Calculated properties

According to PBE+D3(BJ), ordered InSe0.75S0.25 (R3m) (-2.4% equibiaxial strain in (0001)) has a cell volume per atom of 27.7 Å³ per atom.

According to MACE-MPA-0 (machine-learned potential), ordered Cd0.25Mg0.75O (Pm) has a cell volume per atom of 13.2 Å³ per atom.

According to DFT (LDA), Al2NP (R3m) has a cell volume per atom of 14.6 Å³ per atom.

According to DFT (LDA), marcasite-type ruthenium diphosphide (Pnnm) (under uniaxial strain of +3% in the [100] direction) has a cell volume per atom of 14.3 Å³ per atom. Experimentally, unstrained RuP2 (Pnnm) has a volume of 14.42 Å³/atom (diffraction).

At the DFT-PBEsol level, Cd2SO (P4/mmm) shows a cell volume per atom of 16.5 Å³ per atom.

At the DFT-PBEsol level, IrPtCoAl3 (P4mm) (+1.6% uniaxial strain along [100]) shows a cell volume per atom of 13.1 Å³ per atom.

According to SevenNet-l3i5 (machine-learned potential), SrCaRu2O6 (strontium calcium ruthenium oxide) (Imm2) (under uniaxial strain of -1.5% in the [100] direction) has a cell volume per atom of 12.2 Å³ per atom.

At the PBE+D3(BJ) level, MoW3Se6Te2 (P3m1) (+1.5% equibiaxial strain in (0001)) shows a cell volume per atom of 21.4 Å³ per atom.